formula; space group; case; method; remark; E_f [eV atom⁻¹]; observed
RbKCu6S4; Cm; -; PET-MAD-S 1.6 (machine-learned potential); -; -0.60; -
Cd2PI; R3m; -; r²SCAN; doubtful: it includes the strain energy of another functional's geometry; -0.37; -
α-CuInSe2; -; -; GGA-PBE; doubtful: it includes the strain energy of another functional's geometry; -0.38; formation enthalpy -200 kJ/mol
CoAl6; C2/m; -; MACE-MPA-0 (machine-learned potential); -; -0.11; -
CdZn5S4Se2; Cm; -; GGA-PBEsol; -; -0.73; -
Si3GeS4Se4; P1; -; GGA-PBEsol; doubtful: it includes the strain energy of another functional's geometry; -0.45; -
rock-salt PbSe; Fm-3m; -; WC; doubtful: it includes the strain energy of another functional's geometry; -0.52; formation enthalpy -99.997 kJ/mol, or -0.5182 eV/atom
LaY3Ta2Nb2O16; C2; -; MACE-MPA-0 (machine-learned potential); -; -3.34; -
HfZrGeSi3N8; Pm; -; optB88-vdW; doubtful: it includes the strain energy of another functional's geometry; -1.04; -
TaSnSe4; P2/m; 2D sheet, 1L; PBE+D3(BJ); -; -0.42; -
Li4H8O4Br3Cl; Pm; -; PBE+D2; doubtful: it includes the strain energy of another functional's geometry; -1.43; -
WMoSe2Te2; Pm; 2D sheet, 1L; GGA-PBEsol; doubtful: it includes the strain energy of another functional's geometry; -0.40; -
HfTaMoNb2C5; Imm2; -; PET-MAD-S 1.6 (machine-learned potential); -; -0.64; -
GaSb; I-4m2; -; PET-OMAD-S (machine-learned potential); -; 0.02; GaSb (F-43m): formation enthalpy -41.9 kJ/mol
HfZrC2; R-3m; -; GGA-PBE; doubtful: it includes the strain energy of another functional's geometry; -1.00; -
ZrAsPS6; Pm; -; GGA-PBEsol; doubtful: it includes the strain energy of another functional's geometry; -0.67; -
ZrTiSi4; F222; -; SevenNet-l3i5 (machine-learned potential); -; -0.56; -
Sb2Ge3O9; P6_3/m; -; MACE-MPA-0+D3(BJ) (machine-learned potential); -; -1.74; -
TiVMo6N8; P-3m1; -; GGA-PBEsol; -; -0.86; -
Ta2AsP; Imm2; -; optB86b-vdW; doubtful: it includes the strain energy of another functional's geometry; -0.74; -
cubic NiP2; Pa-3; -; GGA-PBEsol; -; -0.50; NiP2 (C2/c): formation enthalpy -40 kcal/mol (298 K)
WMoGeSi3; P4mm; -; PET-OMat-S (machine-learned potential); -; -0.29; -
GeSiO4; C222_1; -; r²SCAN; -; -2.37; -
Hf6ZrC7; R-3m; -; GGA-PBEsol; doubtful: it includes the strain energy of another functional's geometry; -1.00; -
SnGeS4; I-4; -; PET-OMat-S (machine-learned potential); -; -0.33; -
Sn2PbS3; P-3m1; -; GGA-PBEsol; doubtful: it includes the strain energy of another functional's geometry; -0.58; -
α-Ga2O3; R-3c; -; AM05; doubtful: it includes the strain energy of another functional's geometry; -1.84; Ga2O3 (β, monoclinic, C2/m): formation enthalpy -1089.1 kJ/mol, or -2.2576 eV/atom
W4NbMoC6; Cm; -; SCAN; doubtful: it includes the strain energy of another functional's geometry; -0.13; -
MgGa2O4; R3m; -; MACE-MPA-0 (machine-learned potential); -; -2.27; -
TiBrCl; P4/nmm; -; GGA-PBEsol; doubtful: it includes the strain energy of another functional's geometry; -1.13; -
CoPdGe2; P2_1; -; GGA-PBEsol; -; -0.27; -
R-MnO2; -; -; PW91; "not the ground state; doubtful: it includes the strain energy of another functional's geometry"; -1.79; formation enthalpy -520.1 kJ/mol (orthorhombic, 298 K)